{"compound": "Ta6AlSn", "space_group": "Pm-3", "method": "PBEsol", "remark": "without LO-TO splitting", "highest-frequency Γ mode without LO–TO splitting [cm-1]": 279}
{"compound": "Ta4NiCo", "space_group": "I422", "method": "PET-OMat-S (machine-learned potential)", "remark": "without LO-TO splitting", "highest-frequency Γ mode without LO–TO splitting [cm-1]": 313}
{"compound": "NbW2S4Te2", "space_group": "Cm", "system": "at 4.5 GPa", "method": "r2SCAN+D3(BJ)", "remark": "without LO-TO splitting", "highest-frequency Γ mode without LO–TO splitting [cm-1]": 408}
{"compound": "antiperovskite La3InO", "space_group": "Pm-3m", "method": "r2SCAN", "remark": "without LO-TO splitting", "highest-frequency Γ mode without LO–TO splitting [cm-1]": 331}
{"compound": "Sn9C", "space_group": "R3m", "method": "PBEsol", "remark": "without LO-TO splitting", "highest-frequency Γ mode without LO–TO splitting [cm-1]": 510}
{"compound": "RhAsSe", "space_group": "P213", "system": "under 10 GPa", "method": "HSE12s", "remark": "without LO-TO splitting", "highest-frequency Γ mode without LO–TO splitting [cm-1]": 323}
{"compound": "MgZnS2", "space_group": "I-42d", "method": "PBEsol", "remark": "without LO-TO splitting", "highest-frequency Γ mode without LO–TO splitting [cm-1]": 352}
{"compound": "ScSeF", "space_group": "C2/m", "system": "under biaxial strain of +1.5% in the (001) plane", "method": "HSE06+D3", "remark": "without LO-TO splitting", "highest-frequency Γ mode without LO–TO splitting [cm-1]": 377}
{"compound": "Na2InGaS4", "space_group": "I-4", "method": "r2SCAN", "remark": "without LO-TO splitting", "highest-frequency Γ mode without LO–TO splitting [cm-1]": 356}
{"compound": "Hf4S5Te3", "space_group": "Pm", "method": "r2SCAN+D3(BJ)", "remark": "without LO-TO splitting", "highest-frequency Γ mode without LO–TO splitting [cm-1]": 317}
{"compound": "Sc2GaN3", "space_group": "Immm", "method": "PBEsol", "remark": "without LO-TO splitting", "highest-frequency Γ mode without LO–TO splitting [cm-1]": 595}
{"compound": "Ti4TaCo3", "space_group": "P4/mmm", "system": "+1.6% [110] uniaxial strain", "method": "PET-OMat-S (machine-learned potential)", "remark": "without LO-TO splitting", "highest-frequency Γ mode without LO–TO splitting [cm-1]": 301}
{"compound": "Ni2Al", "space_group": "Cmc21", "system": "at 2.5 GPa", "method": "PBEsol", "remark": "without LO-TO splitting", "highest-frequency Γ mode without LO–TO splitting [cm-1]": 380}
{"compound": "K4H2ClBr", "space_group": "P2/m", "system": "-3% biaxial strain in the (001) plane", "method": "PET-OMat-S (machine-learned potential)", "remark": "without LO-TO splitting", "highest-frequency Γ mode without LO–TO splitting [cm-1]": 610}
{"compound": "W3MoS3Se5", "space_group": "P3m1", "system": "under biaxial strain of -2% in the (0001) plane", "method": "rVV10", "remark": "without LO-TO splitting", "highest-frequency Γ mode without LO–TO splitting [cm-1]": 402}
{"compound": "SrCd2O3", "space_group": "Cmmm", "system": "in the SrCu2O3 lattice", "method": "r2SCAN", "remark": "without LO-TO splitting", "highest-frequency Γ mode without LO–TO splitting [cm-1]": 839}
{"compound": "InTaO4", "space_group": "Cmmm", "system": "+2% [100] uniaxial strain", "method": "r2SCAN", "remark": "without LO-TO splitting", "highest-frequency Γ mode without LO–TO splitting [cm-1]": 787, "measured": "unstrained InTaO4 (P2/c): highest zone-centre phonon 829 cm⁻¹ (powder, Raman scattering)"}
{"compound": "Ag2HgSnS3Se", "space_group": "Cm", "method": "r2SCAN", "remark": "without LO-TO splitting", "highest-frequency Γ mode without LO–TO splitting [cm-1]": 330}
{"compound": "AlN", "space_group": "Fm-3m", "system": "under biaxial strain of -1.2% in the (001) plane", "method": "r2SCAN", "remark": "without LO-TO splitting", "highest-frequency Γ mode without LO–TO splitting [cm-1]": 517, "measured": "AlN (F-43m): highest zone-centre phonon 646 cm⁻¹ (film, infrared spectroscopic ellipsometry)"}
{"compound": "KAgSe", "space_group": "P4/nmm", "method": "PET-OMAD-S (machine-learned potential)", "remark": "without LO-TO splitting", "highest-frequency Γ mode without LO–TO splitting [cm-1]": 146}
{"compound": "In2Au4AsBi", "space_group": "Fmmm", "system": "in the In2Au4SbBi lattice", "method": "r2SCAN", "remark": "without LO-TO splitting", "highest-frequency Γ mode without LO–TO splitting [cm-1]": 121}
{"compound": "Mg2TiO4", "space_group": "Pbam", "method": "PBEsol", "remark": "without LO-TO splitting", "highest-frequency Γ mode without LO–TO splitting [cm-1]": 710, "measured": "Mg2TiO4 (alloy, Fd-3m): highest zone-centre phonon 728 cm⁻¹ (Raman spectroscopy)"}
{"compound": "TaS2", "space_group": "R-3m", "method": "LDA", "remark": "without LO-TO splitting", "highest-frequency Γ mode without LO–TO splitting [cm-1]": 384, "measured": "TaS2 (2H, P63/mmc): highest zone-centre phonon 400 cm⁻¹ (Raman spectroscopy)"}
{"compound": "LiNi2Si", "space_group": "Fm-3m", "method": "WC", "remark": "without LO-TO splitting", "highest-frequency Γ mode without LO–TO splitting [cm-1]": 536}
{"compound": "Ta2FeCoPt4", "space_group": "Cmmm", "method": "r2SCAN", "remark": "without LO-TO splitting", "highest-frequency Γ mode without LO–TO splitting [cm-1]": 243}
{"compound": "InNbO4", "space_group": "C2/m", "method": "r2SCAN", "remark": "without LO-TO splitting", "highest-frequency Γ mode without LO–TO splitting [cm-1]": 896, "measured": "InNbO4 (P2/c): highest zone-centre phonon 817 cm⁻¹ (powder, Raman spectroscopy)"}
{"compound": "Co4Pd", "space_group": "Immm", "method": "PBEsol", "remark": "without LO-TO splitting", "highest-frequency Γ mode without LO–TO splitting [cm-1]": 256}
{"compound": "NaTaF6", "space_group": "Fm-3m", "method": "PBEsol+D3(BJ)-ATM", "remark": "without LO-TO splitting", "highest-frequency Γ mode without LO–TO splitting [cm-1]": 697}
{"compound": "tetragonal scheelite BiVO4", "method": "PBEsol", "remark": "without LO-TO splitting", "highest-frequency Γ mode without LO–TO splitting [cm-1]": 809, "measured": "BiVO4 (monoclinic scheelite (clinobisvanite), C2/c): highest zone-centre phonon 826 cm⁻¹ (powder, Raman spectroscopy)"}
{"compound": "V2MoRu", "space_group": "Fm-3m", "method": "r2SCAN", "remark": "without LO-TO splitting", "highest-frequency Γ mode without LO–TO splitting [cm-1]": 255}
{"compound": "Hg2SnSiP4", "space_group": "I-4", "method": "PET-OMat-S (machine-learned potential)", "remark": "without LO-TO splitting", "highest-frequency Γ mode without LO–TO splitting [cm-1]": 426}
{"compound": "Li2CdThTe4", "space_group": "P2/m", "method": "r2SCAN", "remark": "without LO-TO splitting", "highest-frequency Γ mode without LO–TO splitting [cm-1]": 251}